Calculated properties

formula; space group; case; functional; remark; result; experiment
tetragonal Cu2MgGeSe4; No. 82; -; B3PW91; -; computed direct band gap 1.677 eV; -
cubic ordered CdS0.25Te0.75; No. 215; on the lattice of Hg4STe3; HSE06; -; "computed direct band gap 1.369 eV; m_h* (harmonic average over directions) 0.245 m0"; -
Ga3Al3P2Sb4; Cm; -; revM11; -; computed direct band gap 4.888 eV; -
rhombohedral Be2Cd3S4Te; No. 160; -; r2SCAN; -; computed direct band gap 1.341 eV; -
monoclinic C5H3Cl2HgI2Bi; No. 15; -; HSE06+D3(BJ); -; computed direct band gap 2.408 eV; -
orthorhombic Ge4SPoTe2; No. 42; -; SCAN; -; computed direct band gap 0.165 eV; -
ZnSnF6; R-3; -; DD-RSH-CAM; -; computed direct band gap 10.30 eV; -
triclinic C10H6Br2N2O4; No. 2; -; HSE06+D3; -; computed direct band gap 2.330 eV; -
rhombohedral Ag2SnCl6; No. 148; -; RS-DDH; -; computed direct band gap 4.074 eV; -
monoclinic Ga6PAs5; No. 5; +2% uniaxial strain along [100]; DD-RSH-CAM; -; computed direct band gap 1.411 eV; -
TiSiO4; Cmmm; -; LDA (VWN); -; computed direct band gap 1.008 eV; -
tetragonal AgGaSe2; No. 115; -; r²SCAN+D4; -; computed direct band gap 0.360 eV; AgGaSe2 (I-42d): band gap = 1.76 eV (single crystal, 295 K, optical absorption edge)
trigonal HfPtS3Te; No. 156; -; r²SCAN+rVV10; -; computed direct band gap 1.123 eV; -
tetragonal SiO2; No. 141; started as I41/amd; RS-DDH; -; computed direct band gap 10.90 eV; SiO2 (P42/mnm): optical gap = 8.75 eV (single crystal, 290 K, optical absorption threshold)
La3YLu2O9; P3m1; -; HSEsol; -; computed direct band gap 5.473 eV; -
monoclinic C6H18BGaO; No. 14; at 2 GPa; r²SCAN+D3(BJ)-ATM; -; computed direct band gap 6.288 eV; -
orthorhombic Cs2MgCdAg2S4; No. 21; on the lattice of Cs2MgZnAg2S4; r2SCAN; -; computed direct band gap 2.566 eV; -
layered hexagonal MgMoN2; -; -; r²SCANh; -; computed direct band gap 2.342 eV; -
triclinic C18H14O2S2; No. 2; -; HSE06+D3; -; "computed direct band gap 1.800 eV; m_h* (harmonic average over directions) 1.745 m0"; -
trigonal MgZn5Se2Te4; No. 156; +1.2% biaxial strain in the (0001) plane; PBEsol; -; computed direct band gap 0.768 eV; -
pyrochlore-type In2Si2O7; -; +1% biaxial strain in the (001) plane; PBEsol; -; computed direct band gap 2.264 eV; -
orthorhombic MgHg2ZnTe4; No. 25; -3% uniaxial strain along [001]; HSE06; -; "computed direct band gap 1.177 eV; m_h* (harmonic average over directions) 0.199 m0; elastic strain energy 2.474 meV/atom; applied uniaxial stress (σ > 0 for tension) -0.788 GPa"; -
trigonal YGaN2; No. 164; -; HSE06; -; "computed direct band gap 1.672 eV; m_h* (harmonic average over directions) 0.484 m0; median optical transition energy 6.247 eV"; -
monoclinic Rb4TeSSe4; No. 8; +0.8% biaxial strain in the (100) plane; DD-RSH-CAM; -; computed direct band gap 2.341 eV; -
rhombohedral Sb6TeO12; No. 148; -; DD-RSH-CAM; -; computed direct band gap 4.951 eV; -
rhombohedral Ag3CuSe2; No. 155; -; r2SCAN; doubtful: the gap is so narrow that the bands may be crossed or inverted; computed direct band gap 0.424 eV; -
hexagonal YAlCO; No. 186; -; AM05; -; computed direct band gap 2.131 eV; -
trigonal H8TiP2F6; No. 164; -; SG4; -; computed direct band gap 5.031 eV; -
trigonal Rb3ClBr2; No. 164; -; r2SCAN; -; computed direct band gap 4.970 eV; -
Mg2InSbO6; R3; +2% uniaxial strain along [0001], other dimensions held; TASK; -; computed direct band gap 3.981 eV; -
NaLiGeTeO6; R3; on the lattice of NaLiTiTeO6; DD-PBE0; -; "computed direct band gap 6.308 eV; median optical transition energy 12.96 eV"; -
trigonal WSSe; No. 156; -0.75% biaxial strain in the (0001) plane; N12-SX; -; computed direct band gap 1.294 eV; WSSe (alloy, P63/mmc): optical gap = 1.77 eV (1 layer, micro-photoluminescence peak)